DFT results

AgAl2BrO3 [Cm, no. 8] (lattice parameters set to AgAl2O3I values) was studied in SevenNet-0 (machine-learned potential) (remark: doubtful: it relaxed to a cell whose proportions differ from the given one's by over 8%; without LO-TO splitting), where its highest optical phonon frequency at Γ equals 841 cm-1.
Within PBEsol, Ba2BiO6Os [R-3, no. 148] (+0.75% [1-100] uniaxial strain) (remark: not the ground state; without LO-TO splitting) is found to have a highest optical phonon frequency at Γ of 714 cm-1.
T′-phase CuLa2O4 (-2.25% biaxial strain parallel to (100), zero out-of-plane strain) was studied in PBEsol (remark: without LO-TO splitting), where its highest optical phonon frequency at Γ equals 523 cm-1. Measurements on unstrained CuLa2O4 (Cmce) find a highest zone-centre phonon of 684 cm⁻¹ (10 K, infrared reflectance with Kramers-Kronig analysis).
Within HSE12, Sr2PdZnN [P4/mmm] (remark: without LO-TO splitting) is found to have a highest optical phonon frequency at Γ of 618 cm-1.
Al5AsP3Sb [R3m, no. 160] (lattice parameters set to Ga5P3AsSb values) was studied in MACE-MPA-0 (machine-learned potential) (remark: without LO-TO splitting), where its highest optical phonon frequency at Γ equals 433 cm-1.
Within r²SCAN, Al2In3P2Sb3 [R3m, no. 160] (+3% [1-100] uniaxial strain) (remark: without LO-TO splitting) is found to have a highest optical phonon frequency at Γ of 417 cm-1.
AgBaIn2Zn [I4mm, no. 107] (lattice parameters set to BaMg2AgZn values) was studied in SevenNet-l3i5 (machine-learned potential) (remark: without LO-TO splitting), where its highest optical phonon frequency at Γ equals 157 cm-1.
Within LDA, Nb2V [I4/mmm, no. 139] (remark: without LO-TO splitting) is found to have a highest optical phonon frequency at Γ of 210 cm-1.
Within PET-OMAD-S (machine-learned potential), Ti3Mo2Si3C8 [P3m1] (remark: without LO-TO splitting) is found to have a highest optical phonon frequency at Γ of 786 cm-1.
Ge7Pb3 [R3m, no. 160] (lattice parameters set to Sn3Ge7 values) was studied in PBEsol (remark: without LO-TO splitting), where its highest optical phonon frequency at Γ equals 265 cm-1.
Within PBEsol, Ti6IrPd [I4/mmm] (remark: without LO-TO splitting) is found to have a highest optical phonon frequency at Γ of 286 cm-1.
Within PET-MAD-S 1.6 (machine-learned potential), C2In2V3Zr [P3m1, no. 156] (remark: without LO-TO splitting) is found to have a highest optical phonon frequency at Γ of 638 cm-1.